| compound | symmetry | case | functional | remark | result | experimental value |
|---|---|---|---|---|---|---|
| cubic BaSnO3 | - | Lu-on-Sn substitution (Lu_Sn), 1 out of 8 | DFT (PBEsol) | - | theoretical widest gap near the Fermi level 1.804 eV; theoretical gap between filled and empty levels 0.000 eV | undoped BaSnO3 (cubic perovskite, Pm-3m): band gap = 3.17 eV (single crystal, 5 K, optical absorption) |
| AlSb(010) | Cm | t_film = 8.0 Å | r2SCAN meta-GGA | doubtful | density of states within about 0.2 eV of the Fermi level 0.153 states/eV per atom | - |
| Sc2Co3Al | P63/mmc | (10-10) surface, 8.7 Å film | DFT (PBEsol) | - | mean distance to the nearest neighbour 2.445 Å; distance between the film's outermost nuclei 7.295 Å; shortest distance between two atoms 2.223 Å | - |
| Nb2Co2GaSb | I-42d | - | HLE16 | doubtful: the gap is so narrow that the bands may be inverted | hole mass (harmonic mean over directions) 0.301 m_e | - |
| CsCl-type RhIn | Pm-3m | Al substituting for In, 1 in 16 | vdW-DF-cx | doubtful: it includes the strain energy of another functional's geometry | substitution energy -0.9 eV | - |
| Be2HgZn3S6(100) | C2 | t_film = 16.7 Å | r2SCAN meta-GGA | - | surface energy 0.6 J/m² | - |
| Sc3AsTe | P21/m | In substituting for Sc (12-fold site), 1 in 18 | r2SCAN meta-GGA | - | substitution energy 0.7 eV | - |
| Ca3GeN3 | R-3 | - | r2SCAN meta-GGA | - | volume 16 Å³ per atom | - |
| NaLiZnO2 | P3m1 | - | HSEsol | - | theoretical widest gap near the Fermi level 3.330 eV; theoretical gap between filled and empty levels 3.330 eV | - |
| Ra2AuO3 | - | (001) film, roughly 13 angstroms thick, using the ordered phase's crystallographic axes | HSE06 hybrid DFT | - | density of states within about 0.2 eV of the Fermi level 0.059 states/eV per atom | - |
| Pb6S5Se | Pmmm | Sb substituting for S (site 3 of 3), 1 in 10 | HSE06 hybrid DFT | - | theoretical widest gap near the Fermi level 0.258 eV; theoretical gap between filled and empty levels 0.000 eV | - |
| W3CoB3 | Cmcm | Mo substituting for W (15-fold site), 1 in 18 | OFR2 | doubtful: it includes the strain energy of another functional's geometry | substitution energy -0.2 eV | - |
| ScBr3 | R-3 | sheet, 4 layers | r2SCAN+SOC | - | theoretical band gap 3.2 eV | bulk ScBr3 (R-3): optical gap = 3.5 eV (p to d band edge, approximate, optical absorption) |
| Hf3S3Se2Te | P3m1 | neutral S on the Te site (S_Te), supercell size: 36 atoms, reference: pure elements | SevenNet-0 (machine-learned potential) | doubtful: it includes the strain energy of another functional's geometry | formation energy -1.2 eV | - |
| Sc2Pd2Ga | Immm | - | SevenNet-0 (machine-learned potential) | - | formation energy -0.9 eV per atom | - |
| La2FeCoO6 | R-3 | - | DFT (PBEsol) | - | bulk modulus 193 GPa | - |
| BaLaFeBiO6 | Cm | neutral Bi interstitial, 30-atom cell | HSE06 hybrid DFT | - | net spin moment of the cell 13 μB; largest spin moment on one atom 3.982 μB | - |
| Cs4RbCuSb2 | R-3m | - | TPSS | - | theoretical band gap 0.8 eV | - |
| Y3Zn2Al3(010) | Cmcm | t_film = 10.5 Å | HSEsol | - | theoretical band gap 0.0 eV | - |
| Bi2OS2 | C2/m | sheet, 1L | HISS+SOC | - | electron affinity 3.7 eV | - |
| Rh4Al | I4/m | (110) surface, 4.2 Å film | HISS | - | work function 4.4 eV | - |
| Hf5C4N | - | (100) film, film thickness ~11 Å, {310}-oriented with respect to the parent cubic axes | r2SCAN meta-GGA | - | density of states within about 0.2 eV of the Fermi level 0.120 states/eV per atom | - |
| MgZn2WO6 | R3 | neutral interstitial H (H_i), supercell size: 40 atoms, reference: pure elements | r2SCAN+D3(BJ)-ATM | - | formation energy 0.8 eV | - |
| AuCu2Sn3 | R-3 | (11-20) surface, 3.6 Å film | DFT (PBEsol) | - | work function 4.4 eV | - |